tetragonal Cs₂MgSnTe₄ (No. 121) by r2SCAN => direction-averaged hole mass mh (harmonic mean) 0.601 m0
Ni2Al (Cmc21) by PET-MAD-S 1.6 (machine-learned potential) => cell volume per atom 11.6 Å3/atom
ZnAl2Se4 (P-42m), +0.75% uniaxial strain along [110] by HISS => cell volume per atom 23.8 Å3/atom; vs measured: unstrained ZnAl2Se4 (I-4): volume = 23.58 Å³/atom (diffraction)
paramontroseite vanadium(IV) oxide (No. 62), sheared by +5.4% between the [001] and [100] axes by BEEF-vdW => calculated electronic band gap 0.00 eV; vs measured: unstrained VO2 (monoclinic M1, P21/c): optical gap = 0.6 eV (insulating phase)
CuNiO2 (C2/m) by PBEsol+SOC => net magnetic moment μ 0.25 μ_B/atom
CuAl (P6/mmm) by MACE-MPA-0 (machine-learned potential) => softest optical mode frequency at q = 0 (negative if unstable) 51.71 cm^-1
Pt3S5O (R3) by HSE06+D3(BJ) => G_VRH 49.79 GPa, polycrystalline Young's modulus (Hill) 119.8 GPa, highest zone-center phonon frequency of the computed cell 461.6 cm^-1, E_mix (ref. PtO₂ and PtS₂, both P3̄m1) 45.16 meV atom⁻¹, ν_VRH 0.203
Cs2YLuS4 (P-3m1) by r2SCAN => ρ_calc 4.805 g/cm^3, average nearest-neighbour interatomic distance 2.928 Å, lattice parameter a 4.042 Å, unit cell dimension c 16.07 Å, avg. NN distance at the Y site (6 neighbors) 2.765 Å